Simulation summary

| formula | space group | system | lab value | theory | remark | result |
|---|---|---|---|---|---|---|
| CaAl2B2O7 | R32 | at 2 GPa | - | TPSS | - | theoretical min. direct gap 5.171 eV |
| ordered Mg0.5Cd0.5Te | P-4m2 | -1.2% (001) biaxial strain | - | DFT (r2SCAN) | - | average volume per atom 34 Å³/atom |
| Mo3PtRh2 | P3m1 | - | - | SevenNet-l3i5 (machine-learned potential) | without LO-TO splitting | highest Γ-point phonon frequency 237 1/cm |
| AlFeMnMo | P4mm | +2.4% (100) biaxial strain | - | MACE-MPA-0 (machine-learned potential) | - | average volume per atom 13 Å³/atom |
| NaInTe2 | C2 | - | - | DD-r2SCANH | - | theoretical band gap 1.7 eV |
| L12 AgPt3 | - | +1% axial strain in the [110] direction | - | optB88-vdW | without LO-TO splitting | highest Γ-point phonon frequency 194 1/cm |
| BeO | P42/mnm | -0.5% uniaxial strain along [001] | unstrained BeO (wurtzite, P63mc): band gap 10.6 eV | hybrid DFT (HSE06) | - | theoretical min. direct gap 9.163 eV |
| α-cristobalite SiO2 | P41212 | - | volume 14.27 Å³/atom (296 K, diffraction) | DFT (r2SCAN) | - | average volume per atom 14 Å³/atom |
| BrCl3K2O2Os | Fmm2 | - | - | hybrid DFT (HSE06) | - | mean nearest-neighbour (NN) separation for bromine 2.556 Å |
| Cd2PbS3 | Imm2 | - | - | hybrid DFT (HSE06) | - | theoretical min. direct gap 2.680 eV |
| A15 V3Pt | Pm-3n | +1.6% biaxial strain in the (001) plane | - | DFT (LDA) | - | average DOS within approximately ±0.2 eV of the Fermi level 1.418 states/eV per atom; total energy per atom referenced to zero strain 9.799 meV atom⁻¹; average in-plane stress (tensile positive) 7.334 GPa |
| As2CdK4 | R-3m | - | - | WC | - | formation energy per atom -0.5 eV per atom |
| Nb3W5 | Pmm2 | - | - | DFT-PBEsol | - | Debye characteristic temperature from elastic data 303.2 K |
| InKSe | Cmcm | cell parameters taken from KAuSe | - | hybrid DFT (HSE06) | without LO-TO splitting | highest Γ-point phonon frequency 218 1/cm |
| Ca4Pd | Pm-3m | - | - | LAK | - | formation energy per atom -0.3 eV per atom |
| Pt3Zn | Fmmm | - | Pt3Zn (Pm-3m): volume 14.75 Å³/atom (diffraction) | DFT (r2SCAN) | - | average volume per atom 15 Å³/atom |
| HfN2VZr | R3m | cell parameters taken from HfZrNbN2 | - | HSEsol | - | average DOS within approximately ±0.2 eV of the Fermi level 0.389 states/eV per atom |
| Ge2PbSn | Pmc2_1 | +0.8% (001) biaxial strain | - | DFT (r2SCAN) | - | average volume per atom 31 Å³/atom |
| fcc Ru | - | - | Ru (P63/mmc): volume 13.57 Å³/atom (diffraction) | DFT-PBEsol | - | average volume per atom 13 Å³/atom |
| Ca3SrTa2O9 | P63/m | - | - | DFT (LDA) | doubtful: it includes the strain energy of another functional's geometry | formation energy per atom -3.4 eV per atom |
| Ni5PtSn2 | I4/mmm | - | - | SevenNet-l3i5 (machine-learned potential) | - | average volume per atom 14 Å³/atom |
| InTiZnZr | P4mm | - | - | PBEsol+DMFT | - | max. long-lived d moment (PM state) 0.486 μB; maximum instantaneous local moment of a d shell 1.752 μB; mass enhancement m*/m 1.294 |
| Al6As2PSb3 | P3m1 | +1.5% (0001) biaxial strain | - | SCAN+rVV10 | - | theoretical min. direct gap 0.563 eV |
| TaNiCo | P63/mmc | - | - | WC | - | average DOS within approximately ±0.2 eV of the Fermi level 0.762 states/eV per atom |